Sb2SnSe5 (P1, No. 1), neutral Se vacancy (site 1 of 5), cell size N_atoms = 32 by r²SCANh → theoretical widest gap near the Fermi level 1.592 eV, theoretical gap between filled and empty levels 1.592 eV
indium gallium aluminum arsenide (In3GaAl4As8) (Pm, No. 6), neutral As vacancy (site 8 of 8), cell size N_atoms = 32 by optB88-vdW (remark: doubtful) → theoretical widest gap near the Fermi level 0.401 eV
indium gallium aluminum antimonide (InGa3AlSb5) (P1, No. 1) by HSE06 → theoretical widest gap near the Fermi level 0.900 eV, theoretical gap between filled and empty levels 0.900 eV
Cd5ZnS4Te2 (P3m1, No. 156), Br substituting for Te (site 2 of 2), 1-in-8 replacement by HSE06 → theoretical widest gap near the Fermi level 0.928 eV, theoretical gap between filled and empty levels 0.000 eV
MgZnCo4S8 (F-43m) by mBEEF → theoretical widest gap near the Fermi level 1.323 eV, theoretical gap between filled and empty levels 1.323 eV
PdSe6Cl2 (P21/c, No. 14), Te substituting for Cl, 25% Te doping by HSE06+D3(BJ) → theoretical widest gap near the Fermi level 0.331 eV, theoretical gap between filled and empty levels 0.000 eV
stannite Cu2ZnGeSe4 (I-42m), Co substituting for Ge, 1 in 4 by HSE06 (remark: doubtful: the moment doesn't fit the electron count, so bands are partly filled on this k-mesh) → theoretical widest gap near the Fermi level 0.649 eV, theoretical gap between filled and empty levels 0.000 eV, net spin moment of the cell 2.75 μB, largest spin moment on one atom 2.411 μB [experiment: undoped Cu2ZnGeSe4 (I-4): band gap = 1.38 eV (powder, diffuse reflectance)]
scandium bromide (ScBr3), Se substituting for Br in a sheet, 4.17% Se doping by HSE06 → theoretical widest gap near the Fermi level 2.017 eV, theoretical gap between filled and empty levels 2.017 eV, net spin moment of the cell 1 μB, largest spin moment on one atom 0.659 μB
rubidium silver selenide (RbAg3Se2) (C2/m, No. 12), neutral Ag-on-Rb antisite, cell size N_atoms = 36 by M06-SX → theoretical widest gap near the Fermi level 0.815 eV, theoretical gap between filled and empty levels 0.815 eV
CdZn2STe2 (P3m1, No. 156), Se substituting for S, 1-in-9 replacement by r²SCAN+SOC → theoretical widest gap near the Fermi level 0.899 eV, theoretical gap between filled and empty levels 0.899 eV
intermetallic Hf2RuPdBi2 (Fdd2, No. 43) by HSE06 → theoretical widest gap near the Fermi level 0.631 eV, theoretical gap between filled and empty levels 0.631 eV
Pb2Sn2SeTe3 (R-3m, No. 166) by HSE06 → theoretical widest gap near the Fermi level 0.563 eV, theoretical gap between filled and empty levels 0.563 eV
scandium aluminum nitride (ScAlN2) (R3m, No. 160), C substituting for N (next to 4 Sc), 1-in-16 replacement by HSE06 → theoretical widest gap near the Fermi level 2.324 eV, theoretical gap between filled and empty levels 0.000 eV, net spin moment of the cell 1 μB, largest spin moment on one atom 0.382 μB
Ca3GeN3 (R-3), neutral Ca vacancy, 28-atom cell by LC-ωPBE → theoretical widest gap near the Fermi level 5.406 eV, theoretical gap between filled and empty levels 5.406 eV
scandium indium sulfide (ScInS2) (P63/mmc, No. 194) by PBEsol → theoretical widest gap near the Fermi level 0.280 eV, theoretical gap between filled and empty levels 0.280 eV
SrSeO4 (P21/c) by mTASK → theoretical widest gap near the Fermi level 6.554 eV, theoretical gap between filled and empty levels 6.554 eV